DFT results

* Sc4C2SSe (No. 38): PET-OMAD-S (machine-learned potential) mean atomic volume 15.4 Å^3/atom
* Sr2CuCrO3S (P4/nmm), (100) surface, 7.7 Å film: DFT (PBEsol) largest atomic spin magnetic moment 2.342 μB
* BaAl2O4 (C2): DFT (r2SCAN) (remark: doubtful: the cell is unstable against strain in DFT) arithmetic mean of the Voigt and Reuss shear moduli 38.49 GPa, Young's modulus E in the Hill approximation 101.7 GPa, Poisson's ratio (Hill) 0.321, polycrystalline longitudinal sound velocity 5.997 km s⁻¹, aggregate shear-wave velocity VS 3.077 km s⁻¹, Debye temperature (elastic) 417.0 K; vs experimental value: BaAl2O4 (P63): Debye temperature 428 K (polycrystal, calorimetric, relaxation calorimetry)
* MnGaSn (I4/mmm), (001) surface, 6.1 Å film: PBEsol+SOC electron work function 4.66 eV
* K2Al2O3F2 (No. 12), P_O (4-fold site), 1/12 substitution: r2SCAN+D4 (remark: doubtful) computed largest energy gap near the Fermi level 2.121 eV
* La3YBiSb3 (Amm2): PET-OMat-S (machine-learned potential) mean atomic volume 34.3 Å^3/atom
* YLuO3 (No. 148), (0001) surface plane, 9.9-Å-thick slab: DFT (PBEsol) VBM depth below vacuum 3.52 eV
* Pd3Si4 (C2/m): hybrid DFT (HSE06) (remark: doubtful: it includes the strain energy of another functional's geometry) E_f -0.39 eV per atom
* Zr4ZnGa (No. 97): r2SCAN+SOC density of states within about 0.4 eV of the Fermi energy 0.920 states/eV per atom
* Y2ScAlO6 (No. 14): WC electron effective mass 1.26 m_0
* BaMoF6 (No. 166), (11-20) surface plane, 3.7-Å-thick slab: HISS VBM depth below vacuum 7.60 eV
* Zr2PS2 (R-3m), C substituting for S, 1 in 14: vdW-DF-cx density of states within about 0.4 eV of the Fermi energy 0.281 states/eV per atom
* Y2Pd5Si2 (No. 123): hybrid DFT (HSE06) computed electronic band gap 0.00 eV
* ZrCu2Sn (P63/mmc), (10-10) surface, 11.1 Å film: hybrid DFT (HSE06) computed electronic band gap 0.00 eV
* orthorhombic Cu3AsS4, In_Cu (site 2 of 2), 1/12 substitution: DFT (r2SCAN) (remark: doubtful: it includes the strain energy of another functional's geometry) substitution energy 0.53 eV
* In4P3As (No. 156), neutral V_In (site 4 of 4), supercell size: 32 atoms, reference: pure elements: AM05 (remark: doubtful: it includes the strain energy of another functional's geometry) E_form 3.93 eV
* Sc3Cu (No. 71), neutral Cu_i, 36 atoms/cell: DFT (r2SCAN) largest displacement of a host atom 0.682 Å
* Y4ZnGa3 (No. 44), (100) surface plane, 9.9-Å-thick slab: DFT (PBEsol) E_surf 1.31 J/m²
* Ca2Au3Zn6 (P-62m), (10-10) surface, 19.8 Å film: vdW-DF3-opt1 (remark: doubtful: it includes the strain energy of another functional's geometry) E_surf 1.08 J/m²
* Ge2Si5 (No. 12): hybrid DFT (HSE06) E_f 0.01 eV per atom
* Ti2NbZn (No. 123), neutral V_Ti, supercell size: 32 atoms, reference: pure elements: PET-OMat-S (machine-learned potential) E_form 2.09 eV
* fergusonite gadolinium orthotantalate (No. 15), Hf_Gd, 1/4 substitution: DFT (PBEsol) lattice parameter a 6.889 Å, unit-cell edge length b 10.86 Å, unit cell dimension c 5.044 Å, average distance from the impurity site to the 8 nearest atoms 2.226 Å, volume change per atom -3.327 %
* Fr2PtI6, thin film exposing the (111) face, roughly 13 angstroms thick, using the ordered phase's crystallographic axes, outermost francium atoms replaced by cesium: DFT (PBEsol) mean nearest-neighbour distance 2.956 Å, thickness between the outermost atoms 9.665 Å, substituent–host nearest-neighbor distance in the film 3.857 Å
* HfWO5 (No. 6): SCAN E_f -2.82 eV per atom
* Pb3CdSeTe3 (Cm), (010) surface, 8.8 Å film: DFT (r2SCAN) CBM depth below vacuum 3.99 eV
* Cs2SrCdCl6 (No. 225), neutral Sr_i, supercell size: 30 atoms, reference: pure elements: DFT (r2SCAN) E_form 2.27 eV
* scandium sesquiselenide (No. 11), (010) surface plane, 7.6-Å-thick slab: mBEEF CBM depth below vacuum 4.43 eV
* Ca3Pd2Au (No. 65), (010) surface plane, 7.4-Å-thick slab: hybrid DFT (HSE06) density of states within about 0.2 eV of the Fermi energy 0.377 states/eV per atom
* stannite copper cadmium tin sulphide (No. 121), Te_Cu, 1/8 substitution: DFT-LDA (remark: doubtful) total magnetic moment per cell 0.405 μB, largest atomic spin magnetic moment 0.070 μB
* rutile NiF2 (P42/mnm), In substituting for Ni, 1 in 8: DFT (PBEsol) substitution energy -1.13 eV
* Zr3TiTa2Ge4 (Amm2): AM05 density of states within about 0.4 eV of the Fermi energy 0.511 states/eV per atom
* MgCdZn2Te4 (R3m), (11-20) surface, 11.0 Å film: hybrid DFT (HSE06) computed lowest direct bandgap 2.510 eV